Calculations on CuB2O4 (copper metaborate) (space group P2_1/c) with r2SCAN yield an atomic volume of 10.2 Å^3/atom. Experimentally, CuB2O4 (I-42d) has a volume of 8.90 Å³/atom (diffraction).
Calculations on Cd1 Cu2 Ge1 O4 (space group P2/c) with r2SCAN yield a formation energy from the elements of -1.18 eV per atom.
With r2SCAN, we obtain for the (100) Ir1 P3 Si1 surface (space group Pc) (remark: may be polar) an E_surf of 1.37 J m⁻².
With r2SCAN, we obtain for Ca2NiHfO6 (space group P21/c) a magnetic moment per atom of 0.00 Bohr magnetons per atom.
With r2SCAN, we obtain for Cu1 La1 Pd5 Sn1 (space group P4/mmm) a computed bandgap energy of 0.00 eV.
With r2SCAN+rVV10, we obtain for the (0001) As2 O6 Sn1 Tl2 surface (space group P-3m1) an E_surf of 0.18 J m⁻².
With r2SCAN, we obtain for the (310) surface of Th3P4 (thorium(IV) phosphide) (space group I-43d) (remark: may be polar) an E_surf of 1.31 J m⁻².
With HSE06, we obtain for Ag1 Al16 Ga8 In7 O48 (space group P2) a magnetic moment per atom of 0.00 Bohr magnetons per atom.